Computed values

AlGa3Te3Se in Cm, +1% biaxial strain in the (001) plane, other dimensions held / PBE0 / calculated smallest direct gap 1.982 eV
K2AuCuSe2 in C2/m / PBEsol+U / calculated smallest direct gap 1.822 eV
monoclinic TaVCo$_2$ in P2$_1$/m / PBEsol / calculated band gap 0.0 eV
Fe4AlSi3 in P4/mmm, -2.4% biaxial strain in the (100) plane / WC / reflectance at 589 nm 52.42 % / refractive index at 589 nm 3.540 / extinction coefficient at 589 nm 3.025 / refractive index at 193 nm 3.121 / extinction coefficient at 193 nm 1.819
beta-quartz silicon(IV) oxide, -0.8% uniaxial strain along [0001] / r2SCAN (remark: doubtful) / hole mass (harmonic mean over directions) 2.404 m_e
tetragonal Pd$_4$Ag$_2$ZnGa in P4/mmm / PBEsol / formation energy -0.4 eV per atom
CuPt-ordered GaP$_{0.5}$As$_{0.5}$, at 1 GPa / PBEsol+SOC / calculated smallest direct gap 0.969 eV [experiment: GaP0.5As0.5 (alloy, F-43m): smallest direct gap 2.04 eV (polycrystal, 1e+17 carriers per cm³, 300 K, electroreflectance)]
trirutile Ta$_2$VO$_6$, +3% biaxial strain in the (001) plane / WC (remark: not the ground state) / net magnetic moment 0.3 μB per atom
trigonal La$_6$O$_6$SeS$_2$ in P$\bar{3}$1m, on the lattice of Yb6O6SeS2 / r²SCAN50 / calculated band gap 6.6 eV
trigonal MnNiSb$_2$ in P$\bar{3}$m1 / HSE06 (remark: not the ground state) / bulk modulus 77 GPa
orthorhombic Pb$_2$CdSnTe$_4$ in Cmme / r2SCAN / volume 33 Å³ per atom
Hg3Be2S5 in R3m, -2% uniaxial strain along [0001] / r2SCAN / volume 21 Å³ per atom
triclinic PtS$_2$Cl$_6$ in P$\bar{1}$, at 4 GPa / TASK (remark: doubtful) / hole mass (harmonic mean over directions) 1.948 m_e
hexagonal Ba$_2$PdNiSb$_2$ in P$\bar{6}$m2, +1.2% biaxial strain in the (0001) plane / HISS (remark: doubtful: the cells may be in different spin or electronic states, so their differences needn't come from the stated change) / net magnetic moment 0.2 μB per atom
rhombohedral Y$_2$CoPd$_3$ in R$\bar{3}$m / HSE06 / density of states within about 0.2 eV of the Fermi level 0.546 states/eV per atom / spin polarisation near the Fermi level -36.68 % / largest spin moment on one atom 2.200 μB
cubic RhCoInAl in F$\bar{4}$3m / PBEsol / formation energy -0.4 eV per atom
trigonal InSnCrCl$_6$ in P3 / PBEsol+DMFT / largest lasting moment of a d shell in the paramagnet 3.035 μB / largest instantaneous moment of a d shell 3.194 μB
cubic CsSbN$_2$ in Fd$\bar{3}$m / r²SCAN+D3(BJ) / volume 22 Å³ per atom
orthorhombic Mn$_3$Al$_5$ in Cmmm / PBEsol / volume 13 Å³ per atom
orthorhombic Ta$_2$W$_3$C$_2$N$_3$ in Amm2, -3% biaxial strain in the (010) plane / r2SCAN / density of states within about 0.2 eV of the Fermi level 0.181 states/eV per atom / energy relative to the unstrained cell 57.06 meV/atom / mean in-plane stress, positive in tension -29.52 GPa
wurtzite ZnS in P63mc, +1.2% shear strain between [1-100] and [11-20] / DD-r²SCANH / calculated band gap 3.8 eV [experiment: unstrained ZnS (2H, P63mc): band gap 3.91 eV (2 K, gap at Gamma)]
cubic Mn$_2$CoZn in F$\bar{4}$3m / r2SCAN (remark: not the ground state) / volume 13 Å³ per atom
monoclinic SrCd$_4$O$_5$ in C2/m / BEEF-vdW / calculated band gap 0.6 eV
orthorhombic K$_2$FeO$_4$ (dipotassium ferrate) in Cmcm / mBJ / net magnetic moment 0.3 μB per atom
tetragonal Cd$_4$SnSe$_5$ in I$\bar{4}$, on the lattice of Cd4ZnSe5 / SCAN+rVV10 / mean electron effective mass 0.51 electron masses
monoclinic CsInSe$_2$ in C2/c / SOGGA / volume 36 Å³ per atom
Zr4Ru8SnGe3 in Pm-3m / HSE06 / calculated band gap 0.6 eV
cubic SiC$_2$N$_4$ in Pn$\bar{3}$m, +3% biaxial strain in the (001) plane, other dimensions held / vdW-DF2 / energy relative to the unstrained cell 22.97 meV/atom / mean in-plane stress, positive in tension 5.547 GPa
trigonal CuZn$_5$O$_6$ in P3m1 / PBEsol (remark: doubtful: the cell isn't fully relaxed) / density of states within about 0.4 eV of the Fermi level 0.278 states/eV per atom / spin polarisation near the Fermi level -21.99 % / largest spin moment on one atom 0.258 μB
cubic PtTe$_2$ (platinum ditelluride) in Pa$\bar{3}$ / v2-sregTM / calculated band gap 0.0 eV [experiment: PtTe2 (layered 1T, P-3m1): band gap 0.5 eV (monolayer, scanning tunneling spectroscopy)]
cubic NbPt$_7$ in Fm$\bar{3}$m / PET-OMat-S (machine-learned potential) / volume 16 Å³ per atom
tetragonal Cs$_2$Sr$_2$PAs in P4mm / PBEsol / hole mass (harmonic mean over directions) 0.925 m_e / shear modulus (Hill average) 8.62 GPa / Young's modulus (Hill average) 22.58 GPa / elastic constant C11 37.89 GPa / elastic constant C12 6.10 GPa